Calculated properties

According to LDA+SOC, rhombohedral VGe2Sb (R3m, #160) has a density of states N(E) averaged over approximately E_F ± 0.2 eV of 0.753 states/eV per atom and a mean carrier speed at the Fermi energy of 2.438 10⁵ m/s. According to PBE, tetragonal Hf2Ga (I4/mcm, #140) has a density of states N(E) averaged over approximately E_F ± 0.2 eV of 0.946 states/eV per atom. At the PBEsol level, a (001)-oriented slab of molybdenum (Mo) (thickness: approx. 8 Å) shows a density of states N(E) averaged over approximately E_F ± 0.2 eV of 1.379 states/eV per atom. As measured, Fe3Sn (P63/mmc) has an ordered moment of 2.27 μB (single crystal, for Fe, 2 K, SQUID saturation magnetisation per Fe). According to PBEsol, hexagonal Fe3Sn (P6_3/mmc, #194) has a density of states N(E) averaged over approximately E_F ± 0.2 eV of 0.642 states/eV per atom, a spin polarisation near the Fermi level of -8.12 % and a largest atomic spin magnetic moment of 2.208 Bohr magnetons. At the PBEsol level, a (010)-oriented surface of orthorhombic PdNiGeSi (Pmc2_1, #26) (5.9 Å thick) shows a density of states N(E) averaged over approximately E_F ± 0.2 eV of 0.504 states/eV per atom. According to LDA, a two-dimensional crystal of hexagonal niobium(IV) selenide (NbSe2) (P6_3/mmc, #194) (4-layer-thick film) has a density of states N(E) averaged over approximately E_F ± 0.2 eV of 0.873 states/eV per atom. At the PBE level, a (11-20)-oriented surface of hexagonal BiCu (P6_3/mmc, #194) (11.1 Å thick) shows a density of states N(E) averaged over approximately E_F ± 0.2 eV of 0.508 states/eV per atom. At the PBEsol level, the (010) surface of InAlBi2 (Amm2) (9.1 Å film) shows a density of states N(E) averaged over approximately E_F ± 0.2 eV of 0.630 states/eV per atom.